DFT results

formula	symmetry	system	functional	remark	result	measured
YAg	Pm-3m	-	DFT-PBEsol	-	Poisson's ratio (Hill average) 0.327; longitudinal speed of sound in a polycrystal 4.026 km/s; transverse speed of sound in a polycrystal 2.042 km/s; elastic Debye temperature 239.8 K	-
Y₂AlInO₆	Cm	-	DFT-HSE06	-	theoretical smallest direct gap 4.381 eV	-
ZrV₂S₅Se	Cm	-	DFT-r2SCAN	doubtful: it includes the strain energy of another functional's geometry	formation energy -1.21 eV/atom	-
IrPt	P4/nmm	-	PBEsol+SOC	-	density of states within about 0.2 eV of the Fermi level 1.132 states/eV per atom	-
SiGe	R-3m	+2% biaxial strain in the (11-20) plane	GFN1-xTB (tight binding)	-	lowest optical phonon at the zone centre (negative if imaginary) 49.96 cm⁻¹	-
NaAg₂ScCl₆	R-3	-2% uniaxial strain along [1-100]	DFT-PBEsol	-	static dielectric constant 9.9	-
V₄AlZn₅	P1	-	PET-OMat-S (machine-learned potential)	-	bulk modulus 115 GPa	-
Ra₂TlTaO₆	Fm-3m	-	DFT-HSE06	-	Poisson's ratio (Hill average) 0.302; longitudinal speed of sound in a polycrystal 4.765 km/s; transverse speed of sound in a polycrystal 2.539 km/s; elastic Debye temperature 340.3 K	-
In₅GaP₄Sb₂	P3m1	-	CAM-B3LYP	doubtful	theoretical smallest direct gap 1.661 eV	-
InAuSb₂	P-4m2	-	DFT-r2SCAN	-	formation energy -0.02 eV/atom	-
Sc2AgSn	Fm-3m	-	DFT-PBEsol	-	elastic constant C44 56.54 GPa; Drude plasma energy (mean over directions) 2.450 eV; resistivity times mean free path, ρλ (mean over directions) 15.07 10⁻¹⁶ Ω m²; Poisson's ratio (Hill average) 0.349	-
D03 Fe3Ga	Fm-3m	-	HISS	-	volume 12.8 Å³/atom	Fe3Ga (Pm-3m): volume 12.67 Å³/atom (diffraction)